* hexagonal WSSe (P-6m2, #187), -2% equibiaxial strain in (0001): LDA+SOC hole mass (harmonic mean over directions) 0.592 m_e
* orthorhombic Pb2TlNbO6 (Amm2, #38): r2SCAN (remark: doubtful: it includes the strain energy of another functional's geometry) formation energy -1.71 eV per atom
* Ga2NAs (Cm): PBEsol formation energy -0.18 eV per atom
* orthorhombic Al4PSb3 (Pmm2, #25), +1% equibiaxial strain in (001): PBEsol longest distance from Sb to its first shell of neighbours 2.707 Å, strain normal to the (001) plane -1.044 %
* ScFeGe (P-62m): PBEsol magnetic moment 0.59 μB per atom
* Hf2TiSe6, two-dimensional structure, -1% uniaxial strain along the shortest lattice vector: PET-OMat-S (machine-learned potential) energy relative to the unstrained cell 0.786 meV/atom, uniaxial stress, positive in tension -0.640 N/m
* tetragonal sodium iron arsenide (P4/nmm, #129), -3% biaxial strain in (001), no Poisson relaxation: PBE largest spin moment on one atom 1.536 μB, energy relative to the unstrained cell 13.21 meV/atom, mean in-plane stress, positive in tension -4.100 GPa; vs lab value: unstrained NaFeAs (P4/nmm): ordered moment = 0.17 μB (for Fe)
* Hf2S3Se (P-3m1): LDA (remark: doubtful: it includes the strain energy of another functional's geometry) formation energy -1.74 eV per atom